Cd₄MgS₄Te in I4̄m2 by LAK (remark: doubtful: it includes the strain energy of another functional's geometry) => heat of formation -1.00 eV atom⁻¹
HfSnS4 in P3m1, neutral Sn vacancy, 24-atom cell, from the pure elements by LDA (remark: doubtful: it includes the strain energy of another functional's geometry) => formation enthalpy 3.63 eV
In2GaAl3Sb5As in Cm by PBEsol => heat of formation -0.12 eV atom⁻¹
Bi2Te3 in R-3m, sheet, 1 layer by PBE+D3(BJ) => cleaving energy 0.47 J/m2
ZnSiN2 in R3m, neutral N vacancy (next to 1 Si), 28-atom cell, from the pure elements by LDA (remark: doubtful: it includes the strain energy of another functional's geometry) => formation enthalpy 2.80 eV
MoWGe₂Si₂ in Amm2, (010) surface, film 4.6 angstroms in thickness by PET-OMat-S (machine-learned potential) => surface formation energy 1.66 J/m2
antiperovskite Y3TlC in Pm-3m, Ga substituting for Tl, 1 in 8 by PBEsol0 => calculated largest spacing between adjacent energy levels near the Fermi level 1.009 eV, calculated HOMO-LUMO energy gap ΔE_HL 1.009 eV
SnSe₂ in Fd3̄m, (001) surface, film 8.3 angstroms in thickness by HSE06@PBE => valence band maximum below the vacuum level 6.18 eV
Ga₂AsSb in P3m1, (112̄0) surface, film 8.4 angstroms in thickness by r2SCAN => conduction band minimum below the vacuum level 3.83 eV
GaIn₂AsSb₂ in Imm2, (010) surface, film 5.7 angstroms in thickness by PET-MAD-S 1.6 (machine-learned potential) => surface formation energy 0.28 J/m2
Ca₂PbF₆ in P3̄m1, (101̄0) surface, film 6.8 angstroms in thickness by PBEsol+D3(BJ) => valence band maximum below the vacuum level 6.64 eV
Fe3PtNi2 in C2/m, (100) surface, 3.8 Å film by PBEsol => D(E) averaged from about 0.2 eV below to about 0.2 eV above E_F 1.130 states/eV per atom, electron spin polarization in an energy window around E_F -65.20 %, maximum atom-resolved spin moment 2.980 μB
NiAs-type MoN in P63/mmc by LDA => D(E) averaged from about 0.4 eV below to about 0.4 eV above E_F 0.725 states/eV per atom
MoNbSe₄ in Pmmn, free-standing 2D crystal, N = 2 layers by r2SCAN => D(E) averaged from about 0.2 eV below to about 0.2 eV above E_F 0.565 states/eV per atom
GaAlNa₂Si₄O₁₂ in C2 by MACE-MPA-0 (machine-learned potential) => heat of formation -2.75 eV atom⁻¹
ScInGa2O6 in P-3m1 by PBEsol => compression modulus 194 GPa
MoGeSi in Pnma, (100) surface, 12.4 Å film by PBEsol => D(E) averaged from about 0.2 eV below to about 0.2 eV above E_F 0.431 states/eV per atom
Cd₂BaP₂ in P3̄m1 by PBEsol => a 4.376 Å, c 7.481 Å; vs experimental value: a = 4.402 Å (powder, Guinier X-ray diffraction)
ZrHf₄C₅ in C2/m by PBEsol => a 10.83 Å, b-axis length 3.267 Å, c 8.000 Å, density ρ 11.66 g/cc, average nearest-neighbour interatomic distance 2.303 Å, β angle of the conventional unit cell 119.5 deg
Cd₄CsP₃ in R3̄m by PET-OMAD-S (machine-learned potential) => volume 25.3 Å3/atom
WSeTe in P6₃mc by rVV10 => a 3.472 Å, c 13.70 Å, density ρ 9.067 g/cc, average nearest-neighbour interatomic distance 2.646 Å, mean interlayer distance 6.847 Å
Al₂CoRu in P4/mmm, (110) surface, film 4.1 angstroms in thickness by LDA => D(E) averaged from about 0.2 eV below to about 0.2 eV above E_F 1.479 states/eV per atom
Ga4Al2N3P3 in P3m1 by revPBE => calculated HOMO-LUMO energy gap ΔE_HL 0.000 eV
Ga-I by PBE => volume 20.5 Å3/atom; vs experimental value: volume = 19.59 Å³/atom (diffraction)